Simulation summary

CGaV₂ MAX phase, arsenic substitutional on gallium, 1 in every 8 substituted by HSE06 → substitution energy 0.15 eV
Mg2TiRh4In in P4/mmm, neutral In vacancy, 32-atom cell by PBEsol → density of states within about 0.4 eV of the Fermi level 0.409 states/eV per atom
AgAu₂CuGa₄O₈ in #12 by MACE-MPA-0 (machine-learned potential) → formation energy -1.34 eV/atom
Cd₂NbO₇Ta in #8 by optB88-vdW (remark: doubtful) → hole mass (harmonic mean over directions) 1.742 m_e
MoRh3Zn2 in P4/mmm, (110) surface, 4.0 Å film by r²SCAN → density of states within about 0.2 eV of the Fermi level 0.847 states/eV per atom
HfMnPd6 in P63/mmc, Cr substituting for Mn, 25% Cr by PBEsol → density of states within about 0.4 eV of the Fermi level 0.710 states/eV per atom, spin polarisation near the Fermi level 21.83 %, net spin moment of the cell 14.05 μB, largest spin moment on one atom 3.869 μB
GeIrMnTi in #216, neutral titanium vacancy defect, supercell size: 32 atoms by PBEsol0 (remark: doubtful) → net spin moment of the cell 4 μB, largest spin moment on one atom 1.599 μB
AgAlO₂ in #194, selenium substitutional on aluminum, 1 in every 8 substituted by r²SCAN → substitution energy 10.18 eV
NbRh2Al in P4/mmm, (110) surface, 6.1 Å film by r²SCAN → calculated band gap 0.00 eV
Li8Rh4Al3Ga in P-43m by r²SCAN → reflectance at 589 nm 68.74 %, refractive index at 589 nm 1.704, extinction coefficient at 193 nm 1.145
8H-CSi, iron substitutional on silicon (site 1 of 4), 3.12% Fe substitution by DD-PBE0 → calculated widest gap near the Fermi level 2.025 eV, calculated gap between filled and empty levels 2.025 eV [experiment: undoped CSi (8H, P63mc): band gap 2.86 eV (indirect, exciton gap)]
WMoGe2, (11-20) film, about 10 Å thick, with As for the outermost Ge by LDA → density of states within about 0.2 eV of the Fermi level 0.692 states/eV per atom
AlO₅SrV in #15, neutral vanadium vacancy defect, supercell size: 32 atoms by r²SCAN → net spin moment of the cell 1 μB, largest spin moment on one atom 0.431 μB
Mg2STe in I-42d by PBEsol+D3 → shear modulus (Hill average) 12.73 GPa, Young's modulus (Hill average) 35.00 GPa, elastic constant C11 55.89 GPa, elastic constant C12 42.29 GPa, elastic constant C13 42.07 GPa, elastic constant C33 55.99 GPa
Pt5S5Se3Te2 in P3m1 by r²SCAN+D3(BJ) → lattice constant a 3.707 Å, lattice constant c 25.52 Å
Co₅Ge₄Ni₂ in #156, platinum substitutional on cobalt (next to 7 Co, 6 Ge and 1 Ni), 1 in every 15 substituted by r²SCAN → density of states within about 0.4 eV of the Fermi level 0.589 states/eV per atom, spin polarisation near the Fermi level -26.26 %, largest spin moment on one atom 1.996 μB
IrMo in #51 by MACE-MPA-0 (machine-learned potential) → volume 15.0 Å³/atom
BaPbHgO2Br2 in Cm, (010) surface, 10.3 Å film by HISS+SOC → ionization potential 6.23 eV
Ag2SnSTe2 in Cmc21 by HSE06 → formation energy -0.23 eV/atom
Ge4SSe3 in Pm, P substituting for S (site 1 of 2), 1 in 4 by LDA → calculated widest gap near the Fermi level 0.791 eV, calculated gap between filled and empty levels 0.000 eV [experiment: GeS0.25Se0.75 (alloy, Pnma): band gap 1.27 eV (nanostructure, diffuse reflectance)]
IrRhNi2Al4 in P4/mmm, (110) surface, 4.1 Å film by LDA (remark: doubtful) → density of states within about 0.2 eV of the Fermi level 0.507 states/eV per atom
Ti5Ru6Sb in Immm, neutral Ru vacancy (next to 6 Ru, 1 Sb and 7 Ti), 24-atom cell by HSE06 (remark: doubtful: the average over energy may be far from the value at the Fermi level itself, and can even change the other way) → density of states within about 0.4 eV of the Fermi level 0.084 states/eV per atom
Ga2NAs in R3m by WC (remark: doubtful) → density of states within about 0.4 eV of the Fermi level 0.121 states/eV per atom
CuGeU in #187 by LDA → volume 17.8 Å³/atom